formula, symmetry, case, method, remark, result, measured
hexagonal Sn2Mn3V3, No. 187, "+1.6% biaxial strain in (0001), no Poisson relaxation", PBEsol, -, N(E) within ~0.2 eV of EF 0.914 states/eV per atom; spin polarization around the Fermi energy 14.73 %; largest local spin magnetic moment μ_spin 1.468 μ_B; strain-induced change in total energy 6.896 meV/atom; mean biaxial stress (tension positive) 4.765 GPa, -
tetragonal Ni6CoMn, No. 123, -, PBE, -, N(E) within ~0.2 eV of EF 1.141 states/eV per atom; spin polarization around the Fermi energy -60.29 %; largest local spin magnetic moment μ_spin 3.143 μ_B, -
B1 hafnium nitride, -, at 5 gigapascals, revPBE, -, N(E) within ~0.2 eV of EF 0.307 states/eV per atom; Fermi velocity averaged over the Fermi surface 10.80 10⁵ m/s, -
orthorhombic AlCr3B4, No. 47, +1.5% strain applied along the [010] axis, PBEsol, -, N(E) within ~0.2 eV of EF 0.484 states/eV per atom; strain-induced change in total energy 2.925 meV/atom; σ_uniaxial (tensile > 0) 7.466 GPa, -
RePtS4, P2/m, -, optB88-vdW, -, N(E) within ~0.2 eV of EF 0.536 states/eV per atom, -
tetragonal Nb2Se5, No. 139, at 6 gigapascals, AM05, -, N(E) within ~0.2 eV of EF 0.730 states/eV per atom, -
cubic WLiO3, No. 221, -, LDA, doubtful, N(E) within ~0.2 eV of EF 0.195 states/eV per atom, -
Heusler AlFe2Mn, No. 225, cell parameters taken from MnFe2Si, r2SCAN, doubtful, N(E) within ~0.2 eV of EF 1.132 states/eV per atom; spin polarization around the Fermi energy -8.19 %, -
Ba2CoMoO6, Fm-3m, -, PBEsol, -, N(E) within ~0.2 eV of EF 0.426 states/eV per atom; spin polarization around the Fermi energy -99.94 %; largest local spin magnetic moment μ_spin 2.572 μ_B, "ordered moment 2 μB (for Co, 4 K, neutron diffraction)"
ZrMoC2, R-3m, "-3.6% uniaxial strain along [0001], other dimensions held", LDA, -, N(E) within ~0.2 eV of EF 0.332 states/eV per atom; Fermi velocity averaged over the Fermi surface 5.067 10⁵ m/s; strain-induced change in total energy 26.29 meV/atom; σ_uniaxial (tensile > 0) -21.49 GPa, -
NbP, P-6m2, +1% biaxial strain in the (0001) plane, SCAN, -, N(E) within ~0.2 eV of EF 0.234 states/eV per atom; Fermi velocity averaged over the Fermi surface 3.508 10⁵ m/s; strain-induced change in total energy 2.645 meV/atom; mean biaxial stress (tension positive) 2.844 GPa, -
CoFe, P-6m2, -, r2SCAN, -, N(E) within ~0.2 eV of EF 1.016 states/eV per atom; Fermi velocity averaged over the Fermi surface 3.155 10⁵ m/s; spin polarization around the Fermi energy -75.03 %; largest local spin magnetic moment μ_spin 2.809 μ_B, "Fe0.5Co0.5 (alloy): ordered moment 2.9 μB (for Fe, neutron diffraction)"
Hf2CSi, R-3m, -, r2SCAN, -, N(E) within ~0.2 eV of EF 0.343 states/eV per atom, -
monoclinic NbTaN, No. 8, -, WC, -, N(E) within ~0.2 eV of EF 0.372 states/eV per atom, -
cubic Zn2Nb, No. 227, cell parameters taken from ZrZn2, PBEsol, -, N(E) within ~0.2 eV of EF 0.432 states/eV per atom, -
monoclinic Cu2PtNiCo4, No. 10, -, LDA, -, N(E) within ~0.2 eV of EF 1.201 states/eV per atom; spin polarization around the Fermi energy -65.02 %; largest local spin magnetic moment μ_spin 1.578 μ_B, -